DFT results

Calculations on Bi4SeS5 [P2_1/m] with vdW-DF-cx yield a volume of 25.0 Å³/atom.
Calculations on Ta3SbO10 [Pm] with SCAN yield a hole mass (harmonic mean over directions) of 2.286 m_e.
With DFT (PBEsol), we obtain for niobium molybdenum chromium nitride (NbMo2CrN4) [P2/m] a density of states within about 0.2 eV of the Fermi level of 0.537 states/eV per atom and a spin polarisation near the Fermi level of -4.74 %.
With DFT (r2SCAN), we obtain for Ruddlesden–Popper KLaTiO4 a lattice constant a of 3.839 Å, a lattice constant c of 13.49 Å, a density of 4.841 g/cm³, a mean distance to the nearest neighbour of 2.121 Å, a shortest distance from La to its first shell of neighbours of 2.347 Å and a longest distance from La to its first shell of neighbours of 2.758 Å. Measurements on KLaTiO4 (P4/nmm) find a = 3.841, c = 13.47 Å (298 K, diffraction).
With DFT (PBEsol), we obtain for scandium tantalum oxide (ScTaO4) [P-4m2] an energy of formation of -3.13 eV/atom.
With PET-OMAD-S (machine-learned potential), we obtain for scandium gallium aluminum nitride (ScGa2AlN4) [Pm] a lowest optical phonon at the zone centre (negative if imaginary) of 127.5 cm⁻¹.
Calculations on the Ni-In-Bi compound Ni2InBi [Pmm2] (at 4 GPa) with DFT (PBE) yield a density of states within about 0.2 eV of the Fermi level of 0.413 states/eV per atom and a mean Fermi velocity of 5.378 10⁵ m/s.
Calculations on Zr3SiO8 [P2/m] with DFT (PBEsol) yield a theoretical smallest direct gap of 2.542 eV.
With PBE+D3(BJ), we obtain for Zn3S2Se [P3m1] (+2.4% biaxial strain in the (11-20) plane, other dimensions held) a hole mass (harmonic mean over directions) of 0.320 m_e, an energy relative to the unstrained cell of 12.02 meV/atom and a mean in-plane stress, positive in tension of 3.647 GPa.
With revPBE, we obtain for Sc2PCl3 [P4/mmm] (+1.5% uniaxial strain along [110]) a theoretical band gap of 0.00 eV.
With DFT (PBE), we obtain for lutetium tantalum oxide (LuTaO4) [I4_1md] a volume of 13.1 Å³/atom. Experimentally, LuTaO4 (P2/c) has a volume of 11.92 Å³/atom (diffraction).
With HSE06@PBE, we obtain for K3SbTe4 [R3c] (-2.4% uniaxial strain along [11-20]) a theoretical band gap of 1.04 eV.
Calculations on TiSi2C3 [P3m1] with DFT (PBEsol) yield a theoretical smallest direct gap of 1.165 eV.
Calculations on SnCdSeTe [R3m] with PW91 yield a density of states within about 0.2 eV of the Fermi level of 0.135 states/eV per atom.
With DFT (PBE), we obtain for V5Sb3P [P6_3/mcm] a lattice constant a of 7.806 Å and a lattice constant c of 5.567 Å.
Calculations on tetragonal SrZrO3 [I4/mcm] (-2.4% biaxial strain in the (001) plane) with DFT (PBEsol) yield a volume of 13.3 Å³/atom. Experiment gives unstrained SrZrO3 (Pnma) a volume of 13.79 Å³/atom (diffraction).
Calculations on calcium gallium phosphide (CaGa2P2) [P6_3/mmc] with DFT (PBE) yield a theoretical band gap of 0.16 eV.
Calculations on CoPbGe2O7 [Cmcm] with DFT (r2SCAN) yield a net moment of 0.00 μB/atom.
Calculations on Al4Sb3As [P-43m] with DFT (PBE) yield a bulk modulus of 53 GPa.
Calculations on Na2TeO3 [Pma2] with DFT (PBE) yield a mean electron mass of 0.98 m_e.
Calculations on SnGe2Se3 [Cm] with MS2 yield a theoretical band gap of 0.17 eV.
Calculations on HfZrC2 [Cm] with PET-OMAD-S (machine-learned potential) yield a volume of 12.5 Å³/atom.
With DFT (r2SCAN), we obtain for the Al-Cu compound Al2Cu [P-3m1] (-2% biaxial strain in the (0001) plane) a lowest optical phonon at the zone centre (negative if imaginary) of 155.9 cm⁻¹.
Calculations on indium silver telluride (InAgTe2) [P-42_1m] with DFT (PBEsol) (remark: doubtful) yield a density of states within about 0.2 eV of the Fermi level of 0.236 states/eV per atom.
With DFT (PBEsol), we obtain for pyrite-type TiO2 (at 3 GPa) a volume of 9.4 Å³/atom. When TiO2 (P42/mnm) at ambient pressure is measured, the volume is 10.41 Å³/atom (diffraction).
With DFT (LDA), we obtain for Se [P3_121] (+1% biaxial strain in the (0001) plane) a theoretical smallest direct gap of 0.332 eV. Experiment gives unstrained Se (P3221) a smallest direct gap of 1.95 eV (at an unstated temperature).
With DFT (PBE), we obtain for the Pb-Sn-Bi compound PbSnBi2 [P-6m2] (remark: doubtful) a density of states within about 0.2 eV of the Fermi level of 0.360 states/eV per atom.
Calculations on PbSiGe2 [Pmm2] with DFT (PBEsol) (remark: without LO-TO splitting) yield a top optical phonon of 339 cm-1.
With PBE+U, we obtain for barium ruthenium chromium oxide (Ba3RuCrO7) [I4mm] a lattice constant a of 4.016 Å and a lattice constant c of 21.64 Å.
With DFT (LDA), we obtain for Ba2ZrTiO6 [Fm-3m] a theoretical smallest direct gap of 2.319 eV.
With PET-OMAD-S (machine-learned potential), we obtain for ReTeMo2O12 [I4mm] a lowest optical phonon at the zone centre (negative if imaginary) of -268.4 cm⁻¹.
With PET-OMAD-S (machine-learned potential), we obtain for Ta2Nb3P5 [Amm2] a volume of 15.5 Å³/atom.